According to r²SCAN, a neutral vacant Te site (VTe) in CuBiOTe in #129 (32-atom supercell) has an electronic DOS in a window of about ±0.4 eV centered on the Fermi energy of 0.082 states/eV per atom.
According to GGA-PBEsol, GaAl5As6 in #25 has an a of 4.021 Å, a length of lattice vector b of 12.07 Å and a lattice constant c of 5.680 Å.
At the HSE06@PBE level, Mo4S3Se4Te in #6 shows a computed maximum gap around the Fermi energy of 1.163 eV and a computed energy separation between the highest filled and lowest empty states of 1.163 eV.
At the GGA-PBEsol level, the (110) surface of double perovskite Cs2AgInF6 in Fm-3m (9.6 Å film) shows a computed smallest valence-to-conduction band gap at the same k-point of 2.124 eV.
According to GGA-PBEsol, the (100) surface of rutile GeO2 in P42/mnm (6.6 Å film) has a valence band maximum below the vacuum level of 8.49 eV.
At the r2SCAN+rVV10 level, a two-dimensional crystal of alpha-GeSe (1 layer thick) shows a computed energy gap of 1.26 eV. In experiments on GeSe (Pnma), the band gap is 1.26 eV (nanostructure, 4 layers, diffuse reflectance).
According to GGA-PBEsol, a Te substitutional on P (TeP) in cementite-type Pd3P (1 of 8 replaced) has a substitution energy E_sub of 1.82 eV.
According to GFN1-xTB (tight binding), Al2AsP in #123 has a volume per atom of 16.7 A^3/atom.
According to GGA-PBEsol, a neutral Si-on-Ge antisite defect (SiGe) (next to 2 Pb and 2 Si) in PbSi3Ge4 in #115 (32-atom cell, chemical potentials of the pure elements) has an E_f of 0.11 eV.
At the r²SCAN level, zircon-type LuVO4 in I41/amd shows a computed energy gap of 3.32 eV. Experimentally, it has a band gap of 3.79 eV (normal-incidence reflectance maximum).
According to PBE+D3(BJ), a Rb substitutional on Cs (RbCs) in CsKAgGaF6 in #216 (1 of 4 replaced) (remark: doubtful: it includes the strain energy of another functional's geometry) has a substitution energy E_sub of 0.08 eV.
According to GGA-PBEsol, the (110) surface of ZrSnS4 in Imma (10.2 Å film) has a conduction band minimum below the vacuum level of 4.88 eV.